DFT results

crystal; symmetry; system; functional; remark; result; experiment
full-Heusler MnCo2Si; -; +2% biaxial strain in the (111) plane; HSE; -; theoretical band gap 0.00 eV; unstrained MnCo2Si (full-Heusler, Fm-3m): band gap 0 eV (metallic, no gap)
MoCo4Al5; P4/mmm; +2.4% biaxial strain in the (001) plane; r²SCAN+SOC; doubtful; ΔE vs. the undeformed cell 13.63 meV/atom; -
Sr2Zn3GaSn4; P-4m2; -; r²SCAN; doubtful; DOS near EF (about ±0.2 eV) 0.217 states/eV per atom; -
Sr3SnS4; Pm-3m; -; TASK; -; theoretical band gap 0.94 eV; -
Nb4Co3Ni3Cu2; Pm; -; GGA-PBEsol; -; formation energy from the elements -0.13 eV/atom; -
PtRe2Se2Te4; P-6m2; -; r²SCAN+rVV10; -; theoretical band gap 0.00 eV; -
BaNi3; R-3m; -1.5% biaxial strain in the (0001) plane; GGA-PBEsol; -; volume 18.2 Å^3/atom; -
ordered SrCd1.5Zn0.5Ga2; P-4m2; -; MVS; doubtful; DOS near EF (about ±0.2 eV) 0.322 states/eV per atom; -
Mn6C2O; Cmmm; -; HSE12; -; "DOS near EF (about ±0.4 eV) 0.220 states/eV per atom; spin polarization around the Fermi energy -14.42 %; largest atomic spin magnetic moment 3.767 μ_B"; -
SeBr3; Cm; at 3 GPa; HSE06+D3; -; theoretical minimum direct energy gap 2.262 eV; -
Y3SnN; Pm-3m; -; GGA-PBEsol; -; "longitudinal acoustic velocity (polycrystalline average) 5.446 km/s; polycrystalline transverse sound velocity 3.244 km/s; Debye temperature from elastic wave velocities 385.7 K"; -
ordered Ba0.5Sr0.5Ge2; P2/m; -; GGA-PBEsol; -; formation energy from the elements -0.54 eV/atom; -
ordered K0.5Na0.5SrCl3; R3; -1.6% biaxial strain in the (10-10) plane; GGA-PBEsol; -; CBM effective mass 0.43 mₑ; -
zinc-blende AlN; -; at 9 GPa; DFT-LDA; -; volume 9.8 Å^3/atom; AlN (P63mc) at ambient pressure: volume 10.43 Å³/atom (diffraction)
Y3Li4Ge4; Immm; -; GGA-PBEsol; -; frequency of the lowest Γ-point optical mode (negative values denote imaginary frequencies) 72.59 cm^-1; -
ordered Cd0.625Hg0.375S; P3m1; P3m1 order with 38% unlike pairs; Stillinger-Weber (force field); -; volume 25.0 Å^3/atom; -